Computed values

compound  symmetry  case  method  remark  result  lab value
Ga<sub>7</sub>P<sub>3</sub>As<sub>4</sub>  R3m  -  r²SCAN  -  conduction-band effective mass 0.18 m_e  -
Hf<sub>5</sub>Ga<sub>3</sub>  P6<sub>3</sub>/mcm  -  GGA-PBEsol  -  cell volume per atom 19.0 Å³/atom  volume 19.48 Å³/atom (diffraction)
SeO<sub>3</sub>  Cmcm  under 1 GPa  HSE06+D3  -  lattice constant a 5.645 Å; b-axis lattice constant 9.841 Å; unit-cell edge length c 5.351 Å; crystal density 2.837 g/cm³; average nearest-neighbor distance 1.589 Å; d<sub>min</sub>(Se–first shell) 1.581 Å  SeO3 (P-421c) at ambient pressure: density 3.44 g/cm³
FePtCu<sub>2</sub>  I-4m2  -  LDA  -  ΔE<sub>f</sub> -0.03 eV/atom  -
PtAl<sub>5</sub>  P-3m1  in the unit cell of NiAl<sub>5</sub>  MACE-MPA-0 (machine-learned potential)  -  elastic tensor component C<sub>44</sub> 39.89 GPa; ν<sub>VRH</sub> 0.366; isotropic aggregate V<sub>P</sub> 5.648 km/s; transverse acoustic velocity v<sub>T</sub> in polycrystalline form 2.596 km/s; elastic Debye temperature θ<sub>D</sub> 351.8 K  -
Hf<sub>3</sub>VO<sub>8</sub>  R-3m  -  r²SCAN  -  net magnetic moment μ 0.08 Bohr magnetons per atom  -
InBi  P4/nmm  biaxial ε<sub>∥</sub> = +2.4%, (110) plane  mBEEF  doubtful  E<sub>strained</sub> − E<sub>unstrained</sub> 4.519 meV atom⁻¹  -
Ti<sub>2</sub>Nb<sub>2</sub>NiAl<sub>7</sub>  Imm2  -  r²SCAN  -  cell volume per atom 15.3 Å³/atom  -